AsCo₂Sb₃ in P1̄, no. 2; DFT (r2SCAN); V/N: 18.9 Å^3/atom
Al₁₅O₉₆V₃W₂₂ in P1, no. 1; DFT (r2SCAN); V/N: 15.3 Å^3/atom
ziesite (Cu₂O₇V₂), (011) surface plane; r²SCAN+U+rVV10; ionization potential: 8.17 eV
Mg₂O₃Zn in Immm, no. 71; hybrid DFT (HSE06); net spin moment: 0.00 μB per atom
beta-HgS; hybrid DFT (HSE06); calculated minimum direct energy gap: 0.39 eV [observed: HgS (F-43m): optical gap = 0.54 eV (film, absorption edge from transmission and reflection)]
Cs2W3O8F4 in C2; r²SCAN+rVV10; incompressibility: 31 GPa
LuNbO₄ in C2/m, no. 12; DFT (r2SCAN); ρ_calc: 6.18 g/cm3; formation energy ΔEcp relative to the most competing phases: 91 meV/atom; cohesive energy Ec: 6.99 eV atom⁻¹
C₂Mg in P4₂/mnm, no. 136; r²SCAN+rVV10; net spin moment: 0.00 μB per atom